First-principles data

When ZrW3Si8 (space group Cm) is calculated with DFT-PBEsol, the E_f is -0.21 eV per atom.
Experimentally, unstrained CuSe (P63/mmc) has a volume of 19.31 Å³/atom (diffraction). When CuSe (space group Cmcm) (-1.6% biaxial strain in the (001) plane) is calculated with vdW-DF-C09, the V/N is 19.1 A^3/atom.
Experiment gives unstrained ZnSe (P63mc) a volume of 22.39 Å³/atom (diffraction). When wurtzite zinc selenide (+3% biaxial strain in the (0001) plane) is calculated with PET-MAD-S 1.6 (machine-learned potential), the V/N is 23.8 A^3/atom.
We ran PBE+U on Cs4Ni3ZnF12 (space group R-3m) and found that its magnetic moment per atom is 0.30 μ_B/atom.
When Zr5TiN6 (space group C2/m) (+4.5% uniaxial strain along [001], other dimensions held) is calculated with DFT (LDA), the DOS near EF (about ±0.4 eV) is 0.361 states/eV per atom, the E_strain is 32.20 meV atom⁻¹ and the stress along the uniaxial loading direction (positive for tension) is 19.51 GPa.
When Mn5Co3 (space group I4/mmm) is calculated with MACE-MPA-0 (machine-learned potential), the E_f is -0.02 eV per atom.
When NbV2WSi8 (space group Pmmm) is calculated with PET-OMat-S (machine-learned potential), the softest optical mode frequency at q = 0 (negative if unstable) is 166.5 cm-1.
We ran SevenNet-l3i5 (machine-learned potential) on ScBi2TiO6 (space group R3) and found that its softest optical mode frequency at q = 0 (negative if unstable) is 56.84 cm-1.
Experimentally, GaP (wurtzite, P63mc) has a band gap of 2.13 eV (nanostructure, 4 K). We ran TASK on wurtzite gallium phosphide (space group P6_3mc) (+1.5% biaxial strain in the (0001) plane, other dimensions held) and found that its calculated direct band gap is 1.985 eV.
When Zn2SnO4 (Fd-3m) is measured, the bulk modulus is 150 GPa (inverse cubic spinel, 300 K, high-pressure synchrotron powder XRD). We ran DFT-r2SCAN on normal spinel zinc orthostannate and found that its B0 is 174 GPa.
We ran MACE-MPA-0 (machine-learned potential) on KScZr2O6 (space group Amm2) (remark: without LO-TO splitting) and found that its highest-frequency Γ mode without LO–TO splitting is 772 cm-1.
When Zr2Cd (space group I4/mmm) (on the lattice of Zr2Ag) is calculated with DFT-PBEsol, the (ρλ)_ab is 10.22 10⁻¹⁶ Ω m² and the ρλ along the c-axis is 11.13 10⁻¹⁶ Ω m².